| formula | space group | system | method | volume [Å³ per atom] | expt. |
|---|---|---|---|---|---|
| Mg4ZrSnSi2N8 | P1 | - | DFT-PBEsol | 12.3 | - |
| Zr2Ti3N5 | I4/mmm | (001) biaxial strain, ε = -1.5% | RPBE | 10.7 | - |
| Janus SnSSe | P3m1 | - | DFT (LDA) | 23.0 | - |
| InGa2AlS6 | R3 | - | DFT (LDA) | 18.3 | - |
| Bi2Ga2Al2Se9 | Pbam | - | MACE-MPA-0 (machine-learned potential) | 28.6 | - |
| ZrSi2N4 | I-42d | - | GFN1-xTB (tight binding) | 11.3 | - |
| A-type scandia | - | - | DFT-PBE | 11.3 | Sc2O3 (Ia-3): volume 11.92 Å³/atom (diffraction) |
| ZrTi | Pm-3m | external pressure of 10 GPa | DFT-PBEsol | 17.7 | - |
| InBP2 | P-4m2 | (001) biaxial strain, ε = +3% | PET-OMAD-S (machine-learned potential) | 18.1 | - |
| CoAu3Cu2Sn6 | P-3m1 | - | DFT (r2SCAN) | 20.3 | - |
| NaBa3BiO6 | R-3c | - | DFT (LDA) | 16.7 | - |
| ScGaO3 | Pnma | - | DFT (r2SCAN) | 10.1 | - |